DFT results

Calculations on AgCuIn<sub>2</sub>Te<sub>4</sub>(100) in I-42m (film 15.8 angstroms in thickness) with DFT (PBEsol) yield a CBM depth below vacuum of 4.93 eV.
With r2SCAN meta-GGA, we obtain for the (010) surface of MgZn2Te3 in Cc (19.8 Å film) a CBM depth below vacuum of 3.24 eV.
Calculations on CsAlH<sub>2</sub>(100) in Cmcm (film 8.9 angstroms in thickness) with r2SCAN meta-GGA yield a CBM depth below vacuum of 1.96 eV.
With HSEsol, we obtain for a two-dimensional crystal of CaFAt in P4/nmm (number of layers: 3) a CBM depth below vacuum of 2.49 eV.
Calculations on a two-dimensional crystal of MnS<sub>2</sub> in P6<sub>3</sub>mc (number of layers: 4) with r2SCAN+rVV10 (remark: doubtful) yield a CBM depth below vacuum of 5.69 eV.
Calculations on the (010) surface of MgBi2O4 in C2/m (5.0 Å film) with r2SCAN+D4 yield a CBM depth below vacuum of 3.29 eV.
Calculations on Li<sub>2</sub>Ba<sub>2</sub>ThS<sub>5</sub>(100) in C2/m (film 12.0 angstroms in thickness) with r2SCAN meta-GGA yield a CBM depth below vacuum of 2.56 eV.
With r2SCAN+rVV10, we obtain for the (11-20) surface of SrVZnF6 in P312 (5.4 Å film) a CBM depth below vacuum of 2.54 eV.
With HSE12, we obtain for Mg<sub>2</sub>Zn<sub>3</sub>Te<sub>5</sub>(100) in I-4m2 (film 4.4 angstroms in thickness) a CBM depth below vacuum of 2.75 eV.
With r2SCAN meta-GGA, we obtain for the (010) surface plane of monoclinic ordered CdS0.2Se0.2Te0.6 in Cm (8.9-Å-thick slab) a CBM depth below vacuum of 3.90 eV.
With rVV10, we obtain for a two-dimensional crystal of PtPd<sub>2</sub>Te<sub>3</sub>Se<sub>3</sub> in R3 (1-layer) (remark: doubtful) a CBM depth below vacuum of 4.34 eV.
Calculations on KLiS(100) in P4/nmm (film 17.1 angstroms in thickness) with HSE06 hybrid DFT yield a CBM depth below vacuum of 1.30 eV.
Calculations on a sheet of Sn2PtS4Se2 with DFT-LDA (remark: doubtful) yield a CBM depth below vacuum of 5.11 eV.
Calculations on ScCuSnS<sub>3</sub>(110) in Cmc2<sub>1</sub> (film 3.6 angstroms in thickness) with r2SCAN+SOC yield a CBM depth below vacuum of 3.38 eV.
With DFT-LDA, we obtain for BaSiTe<sub>3</sub>(001) in P-1 (film 7.9 angstroms in thickness) a CBM depth below vacuum of 4.04 eV.
With DFT (PBEsol), we obtain for ZnInAsSe(11-20) in R3m (film 4.2 angstroms in thickness) a CBM depth below vacuum of 3.54 eV.
With rVV10, we obtain for a sheet of TiCl2 in R3m (2 layers) a CBM depth below vacuum of 3.65 eV.
Calculations on the (100) surface of Tl5Br4I in C2/m (20.3 Å film) with r2SCAN meta-GGA yield a CBM depth below vacuum of 2.90 eV.
Calculations on Na<sub>3</sub>LaCl<sub>6</sub>(10-10) in R-3 (film 8.1 angstroms in thickness) with mBEEF yield a CBM depth below vacuum of 3.63 eV.
Calculations on a sheet of MoTe2 in P-6m2 (1 layer) with revTPSS yield a CBM depth below vacuum of 3.88 eV. When MoTe2 (P63/mmc) is measured, the electron affinity is 4.14 eV (film, 5.6 nm, UPS valence edge combined with the Tauc gap).
Calculations on InGa<sub>4</sub>P<sub>4</sub>As(11-20) in R3m (film 7.9 angstroms in thickness) with r2SCAN meta-GGA yield a CBM depth below vacuum of 3.98 eV.
Calculations on CaLa<sub>2</sub>ZrO<sub>6</sub>(11-20) in R-3 (film 11.9 angstroms in thickness) with r2SCAN+D3(BJ)-ATM+SOC yield a CBM depth below vacuum of 1.52 eV.
With DFT (PBEsol), we obtain for the (001) surface of KNaZnO2 in C2/c (6.7 Å film) a CBM depth below vacuum of 2.12 eV.
Calculations on YScCTe(11-20) in P6<sub>3</sub>mc (film 5.5 angstroms in thickness) with r2SCAN meta-GGA yield a CBM depth below vacuum of 3.58 eV.
Calculations on AgCd<sub>2</sub>GaO<sub>4</sub>(100) in I-42m (film 10.2 angstroms in thickness) with r2SCAN meta-GGA yield a CBM depth below vacuum of 6.09 eV.
With r2SCAN meta-GGA, we obtain for Ga<sub>4</sub>AlAs<sub>3</sub>Sb<sub>2</sub>(11-20) in R3m (film 4.1 angstroms in thickness) a CBM depth below vacuum of 3.67 eV.
With WC, we obtain for MgBe<sub>2</sub>P<sub>2</sub>(11-20) in P-3m1 (film 5.4 angstroms in thickness) a CBM depth below vacuum of 4.37 eV.
With HSE06 hybrid DFT, we obtain for NiGeO<sub>3</sub>(0001) in R-3 (film 4.5 angstroms in thickness) a CBM depth below vacuum of 2.21 eV.
With DFT (PBEsol), we obtain for CdBiS<sub>2</sub>Cl(100) in C2/m (film 12.7 angstroms in thickness) a CBM depth below vacuum of 4.22 eV.
With HSEsol, we obtain for the (11-20) surface of Cd2Hg2STe3 in R3m (9.0 Å film) a CBM depth below vacuum of 4.10 eV.
With HSE06 hybrid DFT, we obtain for a sheet of Bi3InSb2Te9 (remark: doubtful) a CBM depth below vacuum of 4.44 eV.
Calculations on a two-dimensional crystal of TiMo<sub>4</sub>S<sub>8</sub>Se<sub>2</sub> with HSE06 hybrid DFT (remark: doubtful) yield a CBM depth below vacuum of 5.70 eV.